DFT results

Compound	Space group	Functional	Remark	Bulk modulus [GPa]	measured
A15 BiNb3	-	r²SCAN	-	168	-
Cd2SSe	P-4m2	GGA-PBE	-	50	-
magnesium metatitanate (MgTiO3)	C2/m	GGA-PBEsol	-	159	MgTiO3 (R-3): bulk modulus = 161 GPa (single crystal, high-pressure single-crystal X-ray diffraction)
wurtzite aluminium phosphide	P63mc	GGA-PBE	-	83	AlP (F-43m): bulk modulus = 95 GPa
Ga6N5P	Cm	PET-OMat-S (machine-learned potential)	-	137	-
Ta2NbC3	I4/mmm	SevenNet-0 (machine-learned potential)	-	308	-
CCr2O	P-6m2	GGA-PBE	doubtful	290	-
As2Co3Mn3P	P-6	MACE-MPA-0 (machine-learned potential)	-	138	-
NaCl-type tin monoarsenide	-	PBE+D3(BJ)	-	70	-
HgO3Re	Pm-3m	r²SCAN	-	239	-
Ge3MoSi3W2	C2	PET-MAD-S 1.6 (machine-learned potential)	-	180	-
CoPtGeSi	P21	MACE-MPA-0 (machine-learned potential)	-	148	-
3C-carborundum	-	PET-OMat-S (machine-learned potential)	-	211	bulk modulus = 227 GPa (3C, Raman)
NaLiI6O16	P-4	SevenNet-0 (machine-learned potential)	-	20	-
C3Si4Sn	P3m1	GFN1-xTB (tight binding)	-	137	-
Na6S2Se2Zn	Cmc21	PET-OMat-S (machine-learned potential)	-	28	-
Ga2InSb3	Imm2	PET-MAD-S 1.6+D3(BJ) (machine-learned potential)	-	47	-
CrGeTe2	P-3m1	PET-OMat-S (machine-learned potential)	-	53	-
Al4AsP3	P-43m	GGA-PBEsol	-	83	-
CNNbZr	P3m1	GGA-PBEsol	-	285	-
Sc4InGa	P-6m2	GGA-PBE	-	69	-
YSc3B8	P6/mmm	MACE-MPA-0 (machine-learned potential)	-	209	-
CuAu-ordered AsGa2P	P-4m2	GFN1-xTB (tight binding)	-	63	-
Cd4ZnTe5	Imm2	bond-order (force field)	-	40	-
MoP4Ta2W	Cm	MACE-MPA-0 (machine-learned potential)	-	225	-
Na2O6TaV	R3	PET-MAD-S 1.6 (machine-learned potential)	-	119	-
Si3Sn5	P-43m	r²SCAN	-	57	-
TiSiC2	P63mc	GGA-PBE	-	179	-
Cd3Mg3SeTe5	Cm	PET-OMat-S (machine-learned potential)	-	36	-
Bi4ClO4P	C2/m	GGA-PBE	-	47	-
Mn2CoAu	P4/mmm	GGA-PBEsol	not the ground state	165	-
AlBi2Ga	P3m1	optB88-vdW	-	37	-